First-principles data

1. SnSb2Te4 (space group C2/m): r²SCAN (remark: doubtful: the cells may differ in a second way, such as a distortion that only some of them made, so their differences needn't come from the stated change) lattice constant a 7.713 Å, b 4.302 Å, lattice parameter c 13.74 Å, mass density 6.479 g/cm3, mean distance to the closest neighbouring atom 2.961 Å, average distance from Sn to its 6 nearest neighbors 3.081 Å; vs observed: SnSb2Te4 (trigonal, R-3m): density = 6.493 g/cm³ (calculated from lattice parameters)
2. Zr2HfCN2 (space group Imm2): GGA-PBEsol lattice constant a 3.235 Å, b 4.564 Å, lattice parameter c 9.723 Å, mass density 9.276 g/cm3, mean distance to the closest neighbouring atom 2.274 Å, shortest nearest-neighbor distance 2.256 Å
3. NiCo2Fe (space group P4/mmm), zinc on the iron site (Zn_Fe), 12.5% Zn substitution: GGA-PBEsol lattice constant a 3.474 Å, lattice parameter c 3.519 Å, average bond length at the dopant site (12 nearest neighbors) 2.489 Å, relative variation of the volume per atom 0.341 %
4. GaMo4S8 (space group F-43m): GGA-PBE lattice constant a 9.814 Å; vs observed: a = 9.74 Å (diffraction)
5. SnZrSSe3 (space group P3m1), bromine on the sulfur site (Br_S), substitution level 1/4: PBE+D3(BJ) lattice constant a 3.751 Å, lattice parameter c 12.07 Å, average bond length at the dopant site (3 nearest neighbors) 2.816 Å, relative variation of the volume per atom 0.898 %
6. alpha-TiNBr: PBE+D3(BJ) lattice constant a 3.350 Å, b 3.927 Å, lattice parameter c 8.243 Å, mass density 4.343 g/cm3, mean distance to the closest neighbouring atom 2.200 Å, average layer spacing d_avg 8.243 Å; vs observed: a = 3.927, b = 3.349, c = 8.332 Å (on the paper's own axes)
7. NiCoSi4 (space group R-3m), platinum on the nickel site (Pt_Ni), substitution level 1/4: GGA-PBEsol lattice constant a 3.804 Å, lattice parameter c 18.70 Å, average bond length at the dopant site (8 nearest neighbors) 2.443 Å, relative variation of the volume per atom 2.892 %
8. SbNbCl4I4 (space group Imm2): PBE+D3(BJ) lattice constant a 8.426 Å, b 8.994 Å, lattice parameter c 8.400 Å